## AlSb (space group F-43m), neutral Al interstitial, 32-atom cell
PBEsol results
calculated largest spacing between adjacent energy levels near the Fermi level: 0.877 eV
calculated gap between the highest occupied and lowest unoccupied levels: 0.000 eV
expt.: undoped AlSb (F-43m): band gap 1.6 eV

## MgTe (space group F-43m)
HSE06+D3(BJ) results
calculated largest spacing between adjacent energy levels near the Fermi level: 3.092 eV
calculated gap between the highest occupied and lowest unoccupied levels: 3.092 eV
expt.: band gap 3.5 eV (quoted in the Experimental column of Table 1)

## MgZn$_2$O$_3$ (space group Pmm2, no. 25), S-on-O substitution (SO) (site 4 of 4), 1/24 substitution
PBE results
calculated largest spacing between adjacent energy levels near the Fermi level: 1.358 eV
calculated gap between the highest occupied and lowest unoccupied levels: 1.358 eV
expt.: MgZn2O3 (alloy, P63mc): band gap 3.99 eV (film, optical transmission)

## rhombohedral perovskite potassium metaniobate, Ta-on-Nb substitution (TaNb), 1/7 substitution
HSE06@PBE results
calculated largest spacing between adjacent energy levels near the Fermi level: 4.219 eV
calculated gap between the highest occupied and lowest unoccupied levels: 4.219 eV